marcasite-type RuAs2: theory against experiment

Band gap
- calculated, mBJ: 0.55 eV
- calculated, GW (G0W0@PBEsol): 0.78 eV
- calculated, LDA: 0.42 eV
- calculated, GLLB-SC: 0.61 eV
- calculated, r2SCAN: 0.57 eV
- calculated, revPBE+D3: 0.44 eV
- calculated, evGW0, on the r2SCAN structure: 0.88 eV
- calculated, PBEsol: 0.44 eV
- calculated, PBE: 0.45 eV
- calculated, OFR2: 0.50 eV
- calculated, GW (G0W0@LDA): 0.74 eV
- calculated, GW (G0W0@PBE): 0.81 eV
- calculated, QSGW, on the r2SCAN structure: 0.90 eV
- calculated, PBE0: 1.59 eV
- measured: 0.8 eV (optical gap, 300 K, direct, approximate)
- measured: 0.69 eV (powder, temperature-dependent resistivity)

Lattice thermal conductivity at 300 K
- calculated, r2SCAN: 34.37 W/(m K)
- calculated, PET-OMat-S (machine-learned potential): 27.22 W/(m K)
- calculated, PET-MAD-S 1.6 (machine-learned potential): 32.3 W/(m K)
- calculated, PET-OMat-S+D3(BJ) (machine-learned potential): 34.8 W/(m K)
- calculated, Boltzmann equation in the hybrid HSE06, by the Boltzmann equation in HSE06: 42.28 W/(m K)
- calculated, PBEsol: 35.72 W/(m K)
- calculated, Boltzmann equation in r2SCAN: 34.6 W/(m K)
- measured: 16 W/(m K) (thermal conductivity, polycrystal, 295 K, laser flash)

Density
- calculated, r2SCAN: 8.24 g/cm³
- calculated, PBE: 8.089 g/cm³
- calculated, HSE06: 8.41 g/cm³
- calculated, PBEsol: 8.38 g/cm³
- calculated, r2SCAN+rVV10: 8.31 g/cm³
- calculated, LDA: 8.498 g/cm³
- measured: 8.25 g/cm³ (anduoite (marcasite type))

Volume
- calculated, LDA: 16.34 Å³/atom
- calculated, r2SCAN+D3: 16.61 Å³/atom
- calculated, B3LYP: 17.46 Å³/atom
- calculated, BLYP: 18.27 Å³/atom
- calculated, vdW-DF2: 19.08 Å³/atom
- calculated, revTPSS: 16.57 Å³/atom
- calculated, r2SCAN: 16.86 Å³/atom
- calculated, PBE: 17.18 Å³/atom
- calculated, HSE06: 16.52 Å³/atom
- calculated, BEEF-vdW: 17.42 Å³/atom
- calculated, WC: 16.97 Å³/atom
- calculated, PBE0: 16.52 Å³/atom
- calculated, PET-OMAD-S+D3(BJ) (machine-learned potential): 16.09 Å³/atom
- calculated, PBEsol: 16.57 Å³/atom
- measured: 16.61 Å³/atom (diffraction)